Simulation summary

HSE06+D3 run on SnF3 [C2/m] finished: theoretical VBM–CBM gap = 1.35 eV
DFT-HSE06 run on LiGaO2 [R-3m] finished: volume per atom = 10.8 Å3/atom [experiment: LiGaO2 (Pna21): volume 10.75 Å³/atom (diffraction)]
DFT-PBEsol run on intermetallic Cd4Bi [#164] finished: frequency of the lowest Γ-point optical mode (negative values denote imaginary frequencies) = 17.30 cm⁻¹
DFT-PBEsol run on LaAgAs [P-6m2] finished: Drude plasma energy ħω_p along the c axis = 3.449 eV, ⟨ρλ⟩ (orientational average) = 15.92 10⁻¹⁶ Ω m², in-plane ρ_0 × λ (⊥ c) = 18.24 10⁻¹⁶ Ω m², bulk resistivity × MFP, c direction = 12.68 10⁻¹⁶ Ω m², Poisson's ratio ν_H in the Hill approximation = 0.268, isotropic aggregate V_P = 4.334 km/s
optB86b-vdW run on Mg3Y3PtSi2 (magnesium yttrium platinum silicide) [#189] finished: volume per atom = 21.1 Å3/atom
DFT-PBEsol run on Cs5CuAs2 (cesium copper arsenide) [#166] finished: volume per atom = 37.0 Å3/atom
DFT-r2SCAN run on Hf3Ge3N8 [R-3m], -1.5% biaxial strain in the (11-20) plane (remark: without LO-TO splitting) finished: maximum zone-center phonon frequency (no LO-TO splitting) = 881 cm⁻¹
DFT-PBEsol run on Zn2Mg2SeTe3 [R3m], +2% uniaxial strain along [11-20], other dimensions held finished: theoretical VBM–CBM gap = 1.36 eV
EAM (force field) run on TaPd [P4/nmm], +1.5% biaxial strain in the (001) plane (remark: without LO-TO splitting) finished: maximum zone-center phonon frequency (no LO-TO splitting) = 160 cm⁻¹
r2SCAN+D4+SOC run on alpha-As2Te3 [C2/m], -1% biaxial strain in the (001) plane finished: strain energy = 1.096 meV atom⁻¹, average in-plane stress (tensile positive) = -0.610 GPa
DFT-r2SCAN run on In2S2Te [#109] finished: electron effective mass m* = 0.25 m0
DFT-PBEsol run on HfZrTaNb5S12 [P1] (remark: doubtful: the gap is so narrow that the bands may be inverted) finished: hole effective mass m_h* harmonically averaged over directions = 2.273 m0